## barringerite (Fe2P)
r²SCAN results
net magnetization: 1.0 μ_B/atom
experiment: saturation moment per atom = 0.9567 μB (hexagonal Fe2P type, magnetisation)

## AgFeCl3 (space group R-3)
r²SCAN results
maximum on-site magnetic moment: 3.50 μ_B
spontaneous magnetization: 0.00 T
energy gain of the FM state over the most stable alternative spin configuration: -3 meV per magnetic atom

## Li2Ca6YMg2Co4MnSi8O32 (space group P1)
r²SCAN results
incompressibility: 111 GPa

## AlO(OH) (space group P2_1/m)
r2SCAN+rVV10 results
incompressibility: 135 GPa
experiment: AlO(OH) (phase not stated): bulk modulus = 134 GPa

## Mg11CdZn12O24 (space group P-3m1)
G0W0@r2SCAN results
calculated QP gap at the G0W0 level: 4.40 eV

## Nb3Mo18Tc4S47 (space group Cm)
r2SCAN+rVV10 results
remark: the magnetic order is undecided
maximum on-site magnetic moment: 0.69 μ_B
spontaneous magnetization: 0.03 T
energy gain of the FM state over the most stable alternative spin configuration: 0.0 meV per magnetic atom

## Be2MnN2 (space group P-3m1)
r²SCAN results
formation energy from the elements: -0.9 eV/atom

## luzonite-type In0.25Ga0.75N
a search for surface states (r2SCAN) results
calculated energy depth to which empty surface states extend into the bandgap: 0.00 eV
calculated band gap narrowing due to occupied surface states: 0.12 eV
calculated total in-gap energy width of surface states: 0.12 eV